Calculated properties

- Li3FeO4 (P2/c): r²SCAN+U largest site-resolved magnetic moment 2.56 μB, magnetic polarization J 0.00 T, E(lowest non-FM order) − E(FM) -22 meV per magnetic atom
- Y6Nb3C8 (P-31m): DFT-r2SCAN largest site-resolved magnetic moment 0.03 μB, magnetic polarization J 0.04 T, magnitude of the spin polarisation P at the Fermi energy 16 %
- Co2Ir3Zn3 (P-6m2): DFT-r2SCAN largest site-resolved magnetic moment 2.15 μB, magnetic polarization J 0.60 T, magnitude of the spin polarisation P at the Fermi energy 26 %, E(lowest non-FM order) − E(FM) 14 meV per magnetic atom
- Co4Ge3As (R3): DFT-r2SCAN (remark: the magnetic order is undecided) largest site-resolved magnetic moment 0.33 μB, magnetic polarization J 0.08 T, magnitude of the spin polarisation P at the Fermi energy 29 %, E(lowest non-FM order) − E(FM) 3 meV per magnetic atom
- ZrFe2Si2 (I4/mmm): DFT-r2SCAN largest site-resolved magnetic moment 2.56 μB, magnetic polarization J 0.00 T, magnitude of the spin polarisation P at the Fermi energy 0.00 %, E(lowest non-FM order) − E(FM) -13.9 meV per magnetic atom
- RbFe12Co14Ga4 (P4/mmm): DFT-r2SCAN (remark: the magnetic order is undecided) largest site-resolved magnetic moment 3.10 μB, magnetic polarization J 1.69 T, magnitude of the spin polarisation P at the Fermi energy 2 %, E(lowest non-FM order) − E(FM) 0.0 meV per magnetic atom
- Mn4Rh3Pd2Cd3 (P4/mmm): DFT-r2SCAN largest site-resolved magnetic moment 4.03 μB, magnetic polarization J 0.00 T, magnitude of the spin polarisation P at the Fermi energy 0.00 %, E(lowest non-FM order) − E(FM) -17 meV per magnetic atom
- NbMoN3 (Cmcm): DFT-r2SCAN (remark: the magnetic order is undecided) largest site-resolved magnetic moment 0.12 μB, magnetic polarization J 0.04 T, magnitude of the spin polarisation P at the Fermi energy 11 %, E(lowest non-FM order) − E(FM) 2 meV per magnetic atom
- TlRh3O6 (Cmcm): DFT-r2SCAN (remark: the magnetic order is undecided) largest site-resolved magnetic moment 0.09 μB, magnetic polarization J 0.04 T, magnitude of the spin polarisation P at the Fermi energy 40 %, E(lowest non-FM order) − E(FM) 2 meV per magnetic atom
- Ni8PdPt3Ir4O32 (Pmm2): DFT-r2SCAN (remark: the magnetic order is undecided) largest site-resolved magnetic moment 1.09 μB, magnetic polarization J 0.22 T, magnitude of the spin polarisation P at the Fermi energy 31 %, E(lowest non-FM order) − E(FM) 6 meV per magnetic atom
- EuIn30SnAs32 (P-43m): r²SCAN+rVV10 (remark: the magnetic order is undecided) largest site-resolved magnetic moment 6.68 μB, magnetic polarization J 0.04 T, magnitude of the spin polarisation P at the Fermi energy 81 %, E(lowest non-FM order) − E(FM) 0.0 meV per magnetic atom
- YUO4 (R-3m): DFT-r2SCAN largest site-resolved magnetic moment 0.84 μB, magnetic polarization J 0.00 T, E(lowest non-FM order) − E(FM) -5 meV per magnetic atom
- Ba4AgMo5O20 (P-1): r²SCAN+U (remark: the magnetic order is undecided) largest site-resolved magnetic moment 0.46 μB, magnetic polarization J 0.00 T, E(lowest non-FM order) − E(FM) -1 meV per magnetic atom
- CsTi18Ru2Bi8O (P-3m1): r²SCAN+rVV10 (remark: the magnetic order is undecided) largest site-resolved magnetic moment 0.39 μB, magnetic polarization J 0.00 T, magnitude of the spin polarisation P at the Fermi energy 0.00 %, E(lowest non-FM order) − E(FM) -1 meV per magnetic atom
- MnCo5Pt4 (C2/m): DFT-r2SCAN largest site-resolved magnetic moment 3.84 μB, magnetic polarization J 1.35 T, magnitude of the spin polarisation P at the Fermi energy 55 %, E(lowest non-FM order) − E(FM) 20 meV per magnetic atom
- DyCu31O48 (R3): r²SCAN+U (remark: 4f moments left out) largest site-resolved magnetic moment 0.90 μB, magnetic polarization J 0.03 T
- inverse spinel cobalt gallate (Imma): DFT-HSE06 largest site-resolved magnetic moment 2.60 μB, magnetic polarization J 0.00 T, E(lowest non-FM order) − E(FM) -6 meV per magnetic atom
- La16Ni7VO24F16 (P-1): r²SCAN+U (remark: the magnetic order is undecided) largest site-resolved magnetic moment 1.68 μB, magnetic polarization J 0.07 T, E(lowest non-FM order) − E(FM) -45.5 meV per magnetic atom
- V7SiO20 (P-1): r²SCAN+U (remark: the magnetic order is undecided) largest site-resolved magnetic moment 0.38 μB, magnetic polarization J 0.03 T, E(lowest non-FM order) − E(FM) 0.0 meV per magnetic atom
- CaIrO3 (Pnma): DFT-r2SCAN largest site-resolved magnetic moment 0.46 μB, magnetic polarization J 0.20 T, magnitude of the spin polarisation P at the Fermi energy 82 %, E(lowest non-FM order) − E(FM) 15 meV per magnetic atom; vs experiment: CaIrO3 (Cmcm): saturation moment per atom = 0.008 μB (polycrystal, 5 K, SQUID magnetometry)
- GdHf16V(CN2)9N18 (Cm): DFT-r2SCAN (remark: the magnetic order is undecided) largest site-resolved magnetic moment 6.82 μB, magnetic polarization J 0.10 T, E(lowest non-FM order) − E(FM) 0.0 meV per magnetic atom
- LiGdMgN2 (P3m1): DFT-r2SCAN (remark: the magnetic order is undecided) largest site-resolved magnetic moment 6.89 μB, magnetic polarization J 1.32 T, E(lowest non-FM order) − E(FM) 0.0 meV per magnetic atom
- Pb8Tb18CoI18 (P-3m1): r²SCAN+rVV10 (remark: 4f moments left out; the magnetic order is undecided) largest site-resolved magnetic moment 0.82 μB, magnetic polarization J 0.00 T, magnitude of the spin polarisation P at the Fermi energy 0.00 %, E(lowest non-FM order) − E(FM) -3 meV per magnetic atom
- CaV3O8 (C2/m): DFT-HSE06 (remark: the magnetic order is undecided) largest site-resolved magnetic moment 0.77 μB, magnetic polarization J 0.07 T, E(lowest non-FM order) − E(FM) 0.0 meV per magnetic atom